Simulation summary

Task: estimate the SevenNet-l3i5 (machine-learned potential) result for SrZrSi2O7 (space group C2).
Answer: lowest optical phonon at the zone centre (negative if imaginary) 51.65 cm⁻¹

Task: estimate the BLYP result for Sc2AgGa3 (space group Pmm2) (at p = 8 GPa).
Answer: volume 17.6 Å³ per atom

Task: estimate the r²SCAN result for Ca6S5Se (space group C2/m) (-1% [100] uniaxial strain).
Answer: volume 23.5 Å³ per atom

Q: What does GGA-PBEsol give for CsBiS2 (space group R3m)?
A: The bulk modulus is 40 GPa.

Task: estimate the GGA-PBEsol result for SnHfSi2O7 (space group C2) (remark: doubtful: two programs disagree under PBEsol).
Answer: static permittivity 24.8

Task: estimate the GGA-PBEsol result for Li2MgCdSb2 (space group P-4m2) (remark: doubtful).
Answer: mean electronic relative permittivity 11.87, mean lattice thermal conductivity at 300 K 3.536 W/(m K), lattice thermal conductivity across the c axis at 300 K 3.748 W/(m K), lattice thermal conductivity along the c axis at 300 K 3.110 W/(m K), mean lattice thermal conductivity at 300 K with a single isotope of each element 3.586 W/(m K) and long-wavelength refractive index (mean over directions) 3.446

Q: What does GGA-PBEsol give for Ag2In2SeS3 (space group C2)?
A: The bulk modulus is 60 GPa.

Q: What does HSE give for BaLaNO (space group R3m) (biaxial ε_∥ = +0.5%, (10-10) plane)?
A: The volume is 19.9 Å³ per atom.

Q: What does LDA give for Sn2SiS2Se4 (space group P3m1) (remark: doubtful: it includes the strain energy of another functional's geometry)?
A: The energy of formation is -0.35 eV per atom.

Task: estimate the GGA-PBEsol result for Hf2Zr2CN3 (space group Pmm2).
Answer: bulk modulus 268 GPa

Q: What does PET-OMat-S (machine-learned potential) give for BaPt4Mg (space group F-43m)?
A: The longitudinal speed of sound in a polycrystal is 3.279 km/s, the transverse speed of sound in a polycrystal is 1.089 km/s and the elastic Debye temperature is 136.2 K.

Q: What does GGA-PBEsol give for B11 TiAu (space group P4/nmm) (+2.4% uniaxial strain along [001], other dimensions held)?
A: The lowest optical phonon at the zone centre (negative if imaginary) is 98.04 cm⁻¹.

Task: estimate the r2SCAN+rVV10 result for W2TiMoSe8 (space group Pmm2).
Answer: density 7.549 g/cm³, mean distance to the nearest neighbour 2.530 Å, lattice constant a 3.332 Å, lattice constant b 12.97 Å, lattice constant c 5.818 Å and mean distance from the Se site to its 3 nearest neighbours 2.538 Å

Task: estimate the GGA-PBEsol result for Ba2MgS2Br2 (space group I4/mmm).
Answer: elastic constant C13 21.33 GPa, elastic constant C33 68.83 GPa, elastic constant C44 10.91 GPa, Poisson's ratio (Hill average) 0.295, longitudinal speed of sound in a polycrystal 3.859 km/s and transverse speed of sound in a polycrystal 2.080 km/s

Q: What does GGA-PBEsol give for ZnHg4Se4Te (space group I-4m2)?
A: The lowest optical phonon at the zone centre (negative if imaginary) is 13.46 cm⁻¹.

Task: estimate the HSE result for full-Heusler MnCo2Ge (biaxial ε_∥ = -1.5%, (001) plane).
Answer: lowest optical phonon at the zone centre (negative if imaginary) 214.8 cm⁻¹

Q: What does r2SCAN+D3(BJ) give for Hf3S4Te2 (space group P3m1) (remark: without LO-TO splitting)?
A: The top optical phonon is 316 cm⁻¹.

Q: What does HSE give for CoSb3 (space group Im-3)?
A: The volume is 22.7 Å³ per atom.
Experiment gives it a volume of 23.05 Å³/atom (diffraction).

Task: estimate the PET-MAD-S 1.6 (machine-learned potential) result for PbSnZn2Te4 (space group C2/m).
Answer: energy of formation -0.31 eV per atom

Q: What does MVS give for BaAuO2 (space group P63/mmc)?
A: The density of states within about 0.2 eV of the Fermi level is 1.571 states/eV per atom.

Q: What does optB88-vdW give for MgZn2Se3 (space group Cm)?
A: The energy of formation is -0.92 eV per atom.

Task: estimate the GGA-PBEsol result for TiW2MoSi8 (space group Pmmm).
Answer: lowest optical phonon at the zone centre (negative if imaginary) 151.5 cm⁻¹, electron-phonon coupling constant λ 0.192 and electrons' mean free path at 300 K 12.89 nm

Task: estimate the HSE06+D3(BJ) result for AlGa5N3P3 (space group Cm).
Answer: calculated band gap 0.00 eV

Q: What does GGA-PBEsol give for SrH2PbO2BrCl (space group Cm) (+1% [100] uniaxial strain)?
A: The energy relative to the unstrained cell is 0.188 meV/atom and the uniaxial stress, positive in tension is 0.334 GPa.

Q: What does GGA-PBEsol give for Au2S (space group Pn-3m) (-0.8% uniaxial strain along [111])?
A: The energy relative to the unstrained cell is 0.062 meV/atom and the uniaxial stress, positive in tension is -0.093 GPa.

Q: What does HSE give for Zr2VMo (space group Fm-3m) (remark: not the ground state)?
A: The calculated band gap is 0.00 eV.

Task: estimate the GGA-PBEsol result for Sr2BaIn (space group P4mm).
Answer: lowest optical phonon at the zone centre (negative if imaginary) 51.75 cm⁻¹

Task: estimate the MS-PBEl result for NiSnF6 (space group R-3) (at p = 10 GPa).
Answer: volume 11.4 Å³ per atom
In experiments on NiSnF6 (R-3) at ambient pressure, the volume is 13.18 Å³/atom (diffraction).

Task: estimate the HSE result for ScVB4 (space group Immm).
Answer: calculated band gap 0.00 eV

Q: What does optPBE-vdW give for Mo3TiV2C6 (space group P3m1)?
A: The volume is 10.0 Å³ per atom.

Q: What does HISS give for Sc2ZnIn (space group Fm-3m)?
A: The volume is 20.6 Å³ per atom.

Q: What does SevenNet-l3i5 (machine-learned potential) give for La2Pt4ZnAg3 (space group C222) (biaxial ε_∥ = -2%, (100) plane)?
A: The volume is 20.4 Å³ per atom.